Calculated properties

Compound	Space group	Case	Method	Remark	Result	measured
AlCuPt2	P4/mmm	(100) biaxial strain, ε = +1%	EAM (force field)	-	V/N 14.1 Å³ per atom	-
ordered K0.5Li0.5Se	P6_3/mmc	-	LDA (VWN)	-	theoretical band gap E_g 0.67 eV	-
AlGa5N5P	P3m1	-	MACE-MPA-0 (machine-learned potential)	-	V/N 12.7 Å³ per atom	-
cubic O3W	-	uniaxial strain ∥ [001]: +2%	GGA-PBE	-	lowest optical-branch frequency at the BZ center (negative for an imaginary mode) -390.9 cm-1	-
ordered Ge1.5Si1.5N4	Cc	(100) biaxial strain, ε = -1.5%	GGA-PBEsol	-	a-axis length 8.109 Å; b-axis lattice constant 13.62 Å; c-axis length 5.689 Å; density ρ 4.377 g/cm³; mean nearest-neighbour distance 1.759 Å; minimum first-shell distance around N 1.727 Å	-
diamond (C)	-	(001) biaxial strain, ε = -1.5%	PBE+D4	-	static dielectric constant κ 5.8	unstrained C (diamond, Fd-3m): static permittivity 5.7 (dc)
ordered In0.25Ga0.75Se	P3m1	uniaxial strain ∥ [11-20]: +2.4%	PBE+D3(BJ)	-	theoretical smallest direct gap 0.362 eV	-
PbGeAs2	R3m	-	rev-vdW-DF2	-	enthalpy of formation 0.14 eV atom⁻¹	-
BiSb	P6_3mc	-	PBE+D4	-	avg. Fermi velocity v_F 3.419 10⁵ m/s; relative energy E_rel (reference: P2/m structure) 205.5 meV/atom	-
SiGe	I-4m2	-1.6% biaxial strain in the (001) plane	GGA-PBEsol	doubtful: the gap is so narrow that the bands may be inverted	directionally averaged hole effective mass (harmonic mean) 0.147 m_0	-
LaNi9Ge4	I4/mcm	-	GGA-PBE	-	magnetization M 0.00 μB per atom	-
InGaAl2N4	P-42m	-	PET-OMAD-S+D3(BJ) (machine-learned potential)	-	lowest optical-branch frequency at the BZ center (negative for an imaginary mode) 140.1 cm-1	-
hcp Re	-	uniaxial strain ∥ [1-100]: -1.6%	GGA-PBE	-	a-axis length 2.744 Å; c-axis length 4.494 Å; density ρ 20.88 g/cm³; mean nearest-neighbour distance 2.744 Å; minimum first-shell distance around Re 2.744 Å; largest Re–ligand distance in the first coordination shell 2.790 Å	unstrained Re (P63/mmc): density 20.8 g/cm³ (298 K); unstrained Re (hcp, P63/mmc): a = 2.761, c = 4.458 Å (298 K, average of several determinations)
CuGa	P4/mmm	-	PBEsol+D3(BJ)	-	N(E) within ~0.2 eV of E_F 0.316 states/eV per atom	-
AgCu	P4/mmm	-	DFT-LDA	-	enthalpy of formation 0.10 eV atom⁻¹	-
C2SiTi	R3m	(0001) biaxial strain, ε = +0.75%	GGA-PBEsol	-	ε_zz (z normal to the (0001) plane) -0.412 %	-
AuGaTe2	R3m	-	r2SCAN meta-GGA	-	N(E) within ~0.2 eV of E_F 0.250 states/eV per atom	-
Al2C3Si2Ta3	R3m	-	PET-OMAD-S (machine-learned potential)	-	lowest optical-branch frequency at the BZ center (negative for an imaginary mode) 46.66 cm-1	-
diamond cubic Si	Fd-3m	-	GGA-PBEsol	-	theoretical band gap E_g 0.46 eV	band gap 1.11 eV (diamond structure)
MgSeSnTe	P-6m2	P = 1.5 GPa	r2SCAN+rVV10	-	V/N 33.8 Å³ per atom	-
YTaO4	P-4m2	-	GGA-PBE	-	theoretical smallest direct gap 2.864 eV	YTaO4 (C2/c): optical gap 5.0 eV (single crystal, absorption edge from Tauc plots of polarized transmittance)
MgZn3Te4	Cm	-	PBE+D3	-	V/N 30.0 Å³ per atom	-
Hf2InZr3	P-6m2	-	PET-OMat-S (machine-learned potential)	without LO-TO splitting	highest Γ-point phonon frequency 181 cm-1	-
C3TaZr2	I4/mmm	-	r2SCAN meta-GGA	-	N(E) within ~0.2 eV of E_F 0.219 states/eV per atom	-